Simulation summary

1. Rh$_{8}$Fe$_{2}$TaZrMg$_{4}$ (I4/mmm): MS-B86bl magnetic moment 0.56 μ_B/atom
2. Ti$_{2}$PtAl$_{3}$ intermetallic (P6$_{3}$/mmc), +1% biaxial strain in the (0001) plane: r²SCAN (remark: doubtful) magnetic moment 0.46 μ_B/atom
3. Rh$_{5}$Fe intermetallic (P4/mmm), at 5 GPa: PBEsol (remark: not the ground state) magnetic moment 0.38 μ_B/atom
4. ZrCrGe (I4/mmm), on the lattice of ZrVGe: PBEsol magnetic moment 0.04 μ_B/atom
5. Mn$_{6}$C$_{2}$O (P$\bar{4}$2$_{1}$m): PBEsol magnetic moment 1.26 μ_B/atom
6. iron palladium selenide (FePdSe$_{4}$) (C2/m), spins parallel: rev-vdW-DF2 magnetic moment 0.20 μ_B/atom
7. TaCo$_{6}$Ti$_{5}$ intermetallic (Cmmm), at 10 GPa: PBEsol (remark: doubtful) magnetic moment 0.24 μ_B/atom
8. manganese aluminum oxide (MnAlO$_{3}$) (R$\bar{3}$): PBEsol (remark: not the ground state) magnetic moment 0.80 μ_B/atom
9. FeSbO$_{4}$ (I4$_{1}$md): HSE06 (remark: doubtful: a missing or small moment may come from starting with too little spin, or none) magnetic moment 0.50 μ_B/atom
10. Pu$_{4}$As$_{3}$P (Pm$\bar{3}$m), +1.5% biaxial strain in the (001) plane, other dimensions held: HSE06 (remark: doubtful: the cells may be in different spin or electronic states, so their differences needn't come from the stated change) magnetic moment 2.49 μ_B/atom
11. Ta3NbFe4Co4Ga4 (P-43m), +3% biaxial strain in the (111) plane: PBEsol magnetic moment 0.25 μ_B/atom
12. vanadium sulfide (VS$_{2}$) (Pa$\bar{3}$), spins up-up-down-down: PBEsol+U+SOC magnetic moment 0.00 μ_B/atom
13. magnesium vanadium oxide (Mg$_{2}$VO$_{3}$) (Immm), +1% uniaxial strain along [010]: PBEsol magnetic moment 0.00 μ_B/atom
14. V4CdO10 (Amm2), -0.75% uniaxial strain along [001]: PBEsol magnetic moment 0.13 μ_B/atom
15. Hf2Fe7 (C2/m), +3.38% shear strain between [100] and [010]: PBEsol magnetic moment 1.44 μ_B/atom
16. TaMnSe5 (P21/m): HSE06 (remark: not the ground state) magnetic moment 0.56 μ_B/atom
17. Ni$_{5}$Cu intermetallic (P$\bar{6}$m2), -1.5% biaxial strain in the (0001) plane: PBEsol magnetic moment 0.45 μ_B/atom
18. UPt$_{4}$Au intermetallic (F$\bar{4}$3m): r²SCAN magnetic moment 0.28 μ_B/atom
19. Pu5Si3 (I4/mcm): LDA (VWN) magnetic moment 3.38 μ_B/atom
20. URuGa$_{5}$ intermetallic (P4/mmm), +1.2% shear strain between [110] and [001]: PBEsol (remark: not the ground state) magnetic moment 0.22 μ_B/atom
21. Co$_{2}$NiCu$_{3}$Sn$_{2}$ intermetallic (Pm), +0.5% uniaxial strain along [001]: r²SCAN magnetic moment 0.36 μ_B/atom
22. Nb4CrFeB4 (P4/m): LDA magnetic moment 0.15 μ_B/atom
23. rutile VO$_{2}$ (P4$_{2}$/mnm): r²SCAN magnetic moment 0.33 μ_B/atom
24. NbWFe$_{2}$Co$_{8}$ intermetallic (P$\bar{4}$m2), +1.5% biaxial strain in the (100) plane: PBEsol magnetic moment 1.00 μ_B/atom
25. calcium silver titanium nitride (Ca$_{4}$AgTiN$_{2}$) (Amm2): SOGGA magnetic moment 0.38 μ_B/atom
26. USn intermetallic (R$\bar{3}$m): PBEsol+SOC magnetic moment 0.93 μ_B/atom
27. Mn2C (Pnnm), +1.6% uniaxial strain along [010]: PBEsol+SOC magnetic moment 1.05 μ_B/atom
28. indium titanium copper oxide (In$_{3}$TiCu$_{2}$O$_{6}$) (C2/m): PBEsol (remark: doubtful) magnetic moment 0.04 μ_B/atom
29. CuAl2-type FeGe$_{2}$, +3% uniaxial strain along [100]: PBEsol magnetic moment 0.38 μ_B/atom
30. gadolinium carbide (Gd$_{2}$C) (R$\bar{3}$m), -1% uniaxial strain along [0001]: PBEsol+U magnetic moment 5.14 μ_B/atom; vs experimental value: unstrained Gd2C (anti-CdCl2-type layered rhombohedral, R-3m): saturation moment per atom = 5.2 μB (single crystal, 2 K, vibrating sample magnetometry)
31. Gd$_{3}$SbO$_{3}$ (C2/m), at 10 GPa: HISS (remark: not the ground state) magnetic moment 3.00 μ_B/atom
32. Pt$_{5}$Co$_{2}$Sn intermetallic (I4/mmm): HSE06 magnetic moment 0.62 μ_B/atom